formula  symmetry  system  experiment  functional  remark  calculated Eg [eV]
YAlCO  P63mc  -  -  DFT-HSE06  -  2.2
BaNaBO3  C2/m  -  -  DFT-HSE06  -  5.6
ordered MgSn0.5Ge0.5N2  Pmn21  -  -  G0W0 with spin-orbit coupling  -  3.1
SrNi2Sb2  I4/mmm  -  -  DFT-r2SCAN  -  0.0
ordered AlAs0.5P0.5  P-4m2  -  -  G0W0 with spin-orbit coupling  -  2.2
TcAlSi  I4mm  -  -  DFT-r2SCAN  -  0.7
ScAgS2  R3m  -  -  DFT-HSE06  -  2.2
cubic CdSe  F-43m  -  band gap 1.7 eV (zincblende, 300 K)  DD-r²SCANH with spin-orbit coupling  -  1.8
CdMg5O6  C2/m  -  -  DFT-HSE06  -  4.5
Zn3V2O8  Cmce  -  band gap 2.96 eV (powder, UV-vis absorption edge with integrating sphere)  r²SCAN0  -  5.6
InScO3  P63cm  -  -  DFT-HSE06  -  3.5
Pb3Zn2O8  C2/m  -  -  DFT-HSE06  -  1.3
ordered BaHf0.5Ti0.5O3  Fm-3m  -  BaHf0.5Ti0.5O3 (alloy, amorphous): optical gap 4.6 eV (film, direct allowed transition fit, spectroscopic ellipsometry)  DFT-HSE06  -  4.0
WSeS  Pnma  -  WSeS (P3m1): optical gap 1.9 eV (film, 1 layer, 0 K, photoluminescence)  r²SCAN+rVV10  -  1.1
InAsTe  Pnma  -  -  DFT-HSE06  -  0.7
Sr4Zn3Ge  C2/m  -  -  DFT-r2SCAN  -  0.0
Zn3Mo3N  Fd-3m  -  -  DFT-r2SCAN  -  0.0
Ti2SrO5  Pnma  start: r²SCAN  -  GW (G0W0@r²SCAN)  -  5.3
PrLiO2  P21/c  -  -  DFT-HSE06  4f levels left out  5.0
As16S17  P1  -  -  DD-r²SCANH with spin-orbit coupling  -  3.0
HgAg2GeSe4  I-4  -  -  DFT-HSE06  -  0.8
Zn2GeS4  I-4  -  -  DD-r²SCANH with spin-orbit coupling  -  3.5
ordered Mg0.5Zn0.5Te0.5S0.5  P3m1  -  -  DFT-HSE06  -  2.4
Co2Fe2SmB  Cmm2  -  -  DFT-r2SCAN  4f levels left out  0.0
Mg3Tl4F10  I4/mmm  -  -  HSE06+D3  -  4.6
AgK5O2S  P4/mmm  -  -  DFT-HSE06  -  2.9
ZrVF6  Fm-3m  -  -  DFT-HSE06  -  3.2
Al2S3  R-3c  -  Al2S3 (wurtzite): band gap 4.1 eV (298 K)  DFT-r2SCAN  -  2.9
BiSbSe3  Pnma  -  -  HSE06+D3  -  1.2
alpha-CoSO4  -  -  -  DFT-HSE06  -  4.8
SbS2  P21  -  -  DFT-HSE06  -  1.7
Al2Mn3B2  P2/m  -  -  DFT-r2SCAN  -  0.0